When Pd substituting for Ag (next to 9 Ag and 3 Al) in Ag2Cu3Al2 in P3m1 (6.25% Pd) is calculated with GGA-PBEsol (remark: doubtful: differences from other cells or methods may come from unequal k-meshes, smearings or other settings), the density of states within about 0.4 eV of the Fermi level is 0.263 states/eV per atom. When Nb$_{4}$Mo$_{3}$Ru$_{2}$(0001) in P$\bar{3}$m1 (8.2 Å thin film) is calculated with rVV10, the work function is 4.34 eV. We ran PET-MAD-S 1.6+D3(BJ) (machine-learned potential) on the neutral Se vacancy ($\mathrm{V_{Se}}$) (site 6 of 8) in Hf$_{2}$ZrTiSe$_{8}$ in P3m1 (36-atom supercell, elemental reference states) and found that its formation energy is 3.75 eV. We ran GGA-PBEsol on Cs$_{2}$TaBr$_{2}$Cl$_{2}$I$_{2}$ in Fmmm and found that its transverse speed of sound in a polycrystal is 1.152 km/s and its elastic Debye temperature is 115.2 K. When the (101) surface of Ba5Mg4Ga in P4/mmm (8.1 Å film) is calculated with HSE, the work function is 2.66 eV. In experiments on MgGeO3 (Pbca), the optical gap is 5.68 eV (polycrystal, 295 K, diffuse reflectance). When MgGeO$_{3}$ ilmenite is calculated with HSE, the theoretical widest gap near the Fermi level is 6.006 eV and the theoretical gap between filled and empty levels is 6.006 eV. We ran r²SCAN on Ti2PdSiGe in Pmc21 and found that its volume is 15.2 Å³ per atom. We ran r²SCAN on the (110) surface of GdCuS2 in P21/c (9.3 Å film) and found that its electron affinity is 3.12 eV. We ran HSE on AgCu$_{9}$(110) in P4/m (12.2 Å thin film) (remark: doubtful: it includes the strain energy of another functional's geometry) and found that its surface energy is 1.51 J/m². When Ba$_{2}$ThCu$_{2}$S$_{5}$(010) in C2/m (8.1 Å thin film) is calculated with PET-MAD-S 1.6 (machine-learned potential), the surface energy is 0.82 J/m². We ran GW (G₀W₀@r2SCAN) on a sheet of Hf2Zr3S7Se3 in Cm (1 layer) and found that its theoretical smallest direct gap is 2.297 eV. When a substitutional Pb impurity at the Ba site ($\mathrm{Pb_{Ba}}$) (6-fold site) in Ba$_{3}$MoO$_{6}$ in C2/m (site fraction 1/12) is calculated with r²SCAN, the lattice constant a is 10.50 Å, the lattice constant b is 6.083 Å, the lattice constant c is 6.282 Å, the mean distance from the doped site to its 6 nearest neighbours is 2.510 Å and the change in volume per atom is -1.135 %.